DFT results

| Compound | Space group | System | Theory | Result | observed |
|---|---|---|---|---|---|
| monoclinic HfSnS$_{2}$Se$_{2}$ | P2/m, no. 10 | (100) in-plane biaxial strain of +3% | PBE+D3(BJ) | lowest ω$_{opt}$(Γ) (< 0 if imaginary) 43.52 cm⁻¹ | - |
| cubic BaZrO$_{3}$ | - | 8 GPa, initial space group Pm-3m | WC | computed E$_{g}$^dir 3.385 eV | BaZrO3 (cubic perovskite, Pm-3m) at ambient pressure: smallest direct gap = 4.86 eV (UV-visible transmittance) |
| trigonal Pt$_{2}$Pd$_{3}$Ge$_{2}$Sn$_{3}$ | P3m1, no. 156 | pressurized to 6 GPa | DFT-PBEsol | electronic DOS in a window of about ±0.2 eV centered on the Fermi energy 0.444 states/eV per atom | - |
| monoclinic Mg$_{2}$SnSiN$_{4}$ | Pc, no. 7 | - | DFT-PBE | m$_{e}$* 0.26 m₀ | - |